First-principles data

Y4Au4SiGe3 (Cm), -1.2% biaxial strain in the (010) plane
functional: MACE-MPA-0 (machine-learned potential)
average volume per atom: 20.7 Å^3/atom

tetragonal magnesium fluoride, -3% isotropic strain within the (001) plane
functional: PBEsol+D3
average volume per atom: 10.4 Å^3/atom
experiment: unstrained MgF2 (P42/mnm): volume = 10.88 Å³/atom (diffraction)

tetragonal CrFeTa2 (P4_2/mmc)
functional: MACE-MPA-0 (machine-learned potential)
average volume per atom: 14.6 Å^3/atom

Sn4Se3SC4N4F4 (Pm), +1.5% biaxial strain in the (001) plane
functional: r2SCAN+rVV10
average volume per atom: 20.3 Å^3/atom

rhombohedral AgF6Ru (R-3)
functional: PBEsol
average volume per atom: 14.7 Å^3/atom

tetragonal HfO4V (I4_1md), +1% axial strain in the [100] direction
functional: PBEsol
average volume per atom: 11.1 Å^3/atom

orthorhombic AuBiCs2 (Cmcm)
functional: HSE06
average volume per atom: 45.4 Å^3/atom

W3MoS8 (Imm2)
functional: LDA
average volume per atom: 17.0 Å^3/atom

δ-Al3Pd2 (P-3m1)
functional: PET-OMat-S (machine-learned potential)
average volume per atom: 16.3 Å^3/atom

CsCl-type magnesia, at 12 gigapascals
functional: rigid-ion Morse (force field)
average volume per atom: 8.4 Å^3/atom
experiment: MgO (Fm-3m) at ambient pressure: volume = 9.28 Å³/atom (77 K, diffraction)

C40 chromium disilicide (P6_222)
functional: SCAN+rVV10
average volume per atom: 11.5 Å^3/atom
experiment: volume = 12.02 Å³/atom (diffraction)

trigonal tellurium (P3_121)
functional: PET-MAD-S 1.6+D3(BJ) (machine-learned potential)
average volume per atom: 34.9 Å^3/atom
experiment: volume = 33.99 Å³/atom (diffraction)

Ni2AgCu5 (C2/m), -1% biaxial strain in the (010) plane
functional: PET-OMat-S (machine-learned potential)
average volume per atom: 12.1 Å^3/atom

TaSnSe2 (P63/mmc)
functional: AM05
average volume per atom: 22.9 Å^3/atom

trigonal ordered Ga0.875Al0.125Te0.125Se0.875 (P3m1)
functional: rev-vdW-DF2
average volume per atom: 25.7 Å^3/atom

rhombohedral F6InSb (R-3)
functional: SevenNet-l3i5 (machine-learned potential)
average volume per atom: 17.3 Å^3/atom

trigonal CdCsFeH6Rb (P3m1)
functional: HSE06
average volume per atom: 16.6 Å^3/atom

monoclinic Ni6SnSr2 (C2/m), -1% axial strain in the [100] direction
functional: HSE03
average volume per atom: 16.8 Å^3/atom

C12H14N4O2 (P21/c), at 6 GPa
functional: r2SCAN+D3(BJ)
average volume per atom: 7.0 Å^3/atom
experiment: C12H14N4O2 (P21/c) at ambient pressure: volume = 9.33 Å³/atom (288 K, diffraction)

orthorhombic Ag5Cu (Cmmm)
functional: PBEsol
average volume per atom: 15.8 Å^3/atom

IrAlO4 (I41md), at 10 GPa
functional: SevenNet-0 (machine-learned potential)
average volume per atom: 9.7 Å^3/atom

tetragonal Al2CoCuMo2Pt2 (P-4m2)
functional: MACE-MPA-0 (machine-learned potential)
average volume per atom: 14.4 Å^3/atom

tetragonal Ba2NiP2 (I4/mmm), at 1 gigapascals
functional: PET-OMat-S (machine-learned potential)
average volume per atom: 30.8 Å^3/atom

trigonal Hf2NbS8Zr (P3m1)
functional: rev-vdW-DF2
average volume per atom: 21.4 Å^3/atom

rhombohedral cobalt metagermanate (R32), ferromagnetic configuration
functional: r2SCAN
average volume per atom: 9.7 Å^3/atom
experiment: CoGeO3 (C2/c): volume = 11.11 Å³/atom (diffraction)

Ti5Co2 (C2/c), -2% uniaxial strain along [010]
functional: PET-OMat-S (machine-learned potential)
average volume per atom: 15.4 Å^3/atom

cubic STaTe (F-43m)
functional: HSE06
average volume per atom: 24.5 Å^3/atom

orthorhombic ordered K2CuAs0.5Sb0.5 (Amm2), -1% axial strain in the [100] direction
functional: PBEsol
average volume per atom: 29.2 Å^3/atom

triclinic NaC9H7O7 (P-1)
functional: PET-OMAD-S (machine-learned potential)
average volume per atom: 10.2 Å^3/atom
experiment: volume = 10.08 Å³/atom (296 K, diffraction)

Y2Sc2O (P4/mmm), at 4 GPa
functional: r2SCAN-L
average volume per atom: 20.6 Å^3/atom

C5H10N2O2 (C2/c)
functional: HSE06+D3
average volume per atom: 7.5 Å^3/atom

rhombohedral O8Pd4Sr (R-3m), -1.5% isotropic strain within the (0001) plane
functional: r2SCAN
average volume per atom: 14.9 Å^3/atom